At the revPBE+D3 level, C16 Zr2Ni in I4/mcm shows an incompressibility of 130 GPa. Experiment gives it a bulk modulus of 119 GPa (CuAl2 type (C16), extrapolated to 0 K).
According to B3LYP, C15 GdFe2 in Fd-3m has a ΔHf of 0.0 eV per atom. Experiment gives GdFe2 (Fd-3m) a formation enthalpy of -34.79 kJ/mol (298 K, solution calorimetry in molten Al).
According to vdW-DF3-opt2, rutile chromium dioxide in P42/mnm has a local spin moment on Cr of 1.73 μ_B.
At the DFT (r2SCAN) level, berthierite (FeSb2S4) in Pnma shows a volume of 22 Å³/atom. Experimentally, it has a volume of 21.65 Å³/atom (diffraction).
At the PBE0 level, CdI6Tl4 in P4/mnc shows a computed band-gap energy of 3.5 eV. Experiment gives it a band gap of 2.8 eV (direct).
At the PBE0 level, Sr5Nb4O15 in P-3c1 shows a volume of 13 Å³/atom. Measurements on Sr5Nb4O15 (P-3c1) find a volume of 13.30 Å³/atom (293 K, diffraction).
At the SCAN level, Cs2Sb in Pnma shows a computed minimum direct band gap of 0.53 eV.
At the revTPSS level, palladium ditelluride in P-3m1 shows a unit cell dimension a of 4.048 angstrom and a length of lattice vector c of 5.134 angstrom. Measurements on PdTe2 (P-3m1) find a = 4.037, c = 5.132 Å (merenskyite).
At the r2SCAN+rVV10 level, gamma-germanium nitride shows a unit cell dimension a of 8.201 angstrom. In the lab, Ge3N4 (Fd-3m) shows a = 8.213 Å (γ, spinel).
At the DFT (PBEsol) level, AsNb2Rb3Se11 in Cc shows a volume of 29 Å³/atom. Experimentally, AsNb2Rb3Se11 (Cc) has a volume of 29.12 Å³/atom (diffraction).
According to r2SCAN+D4, gadolinium aluminate perovskite has a local spin moment on Gd of 6.86 μ_B. In the lab, GdAlO3 (Pnma) shows an ordered moment of 6.1 μB (for Gd, below 0.83 of the Néel temperature, neutron diffraction).
According to DFT (LDA), double perovskite AlCa2NbO6 has a computed band-gap energy of 3.7 eV.
At the DFT (PBEsol) level, wolframite-type manganese molybdate shows an εs of 35. Experimentally, MnMoO4 (C2/m) has a static permittivity of 8.5 (ceramic, microwave frequency).
According to BLYP, half-Heusler BiErPd has an incompressibility of 71 GPa.
At the PBE0 level, perovskite potassium magnesium fluoride (remark: of the electrons alone, at long wavelengths) shows a refractive index (RI) of 1.41 and a n_max − n_min of 0.000. Measurements on it find a refractive index of 1.392 (at 589 nm).
According to BEEF-vdW, Ge3Ti5 in P63/mcm has a volume of 16 Å³/atom. As measured, it has a volume of 16.06 Å³/atom (diffraction).
According to r2SCAN0, zinc blende gallium nitride has a computed minimum direct band gap of 4.12 eV. Experimentally, GaN (F-43m) has a band gap of 3.28 eV (zinc blende, direct).
According to DFT (r2SCAN), α-beryllium bromide has a computed minimum direct band gap of 6.22 eV.
At the HSEsol level, monoclinic chromium(II) sulfide shows a volume of 17 Å³/atom. Measurements on CrS (P63/mmc) find a volume of 14.81 Å³/atom (diffraction).
According to r2SCAN+rVV10, lacunar spinel GaSe8V4 in F-43m has a computed band-gap energy of 0.0 eV. Experimentally, it has a band gap of 0.17 eV (cubic lacunar spinel, single crystal, 300 K, infrared reflectivity).
According to HSEsol, brannerite-type magnesium metavanadate (remark: it relaxed far from the starting structure) has a computed minimum direct band gap of 4.47 eV.
At the r2SCAN+D4 level, Cr2K3P3S12 in P21/c shows a ΔHf of -0.9 eV per atom.
At the r2SCAN+D3 level, potassium hydroxide in P21/c shows a ΔHf of -1.5 eV per atom. Experiment gives KOH (P21/m) a formation enthalpy of -424.7 kJ/mol (298 K).
According to DFT (r2SCAN), MoO7TeZn2 in P21 has a ΔHf of -1.7 eV per atom.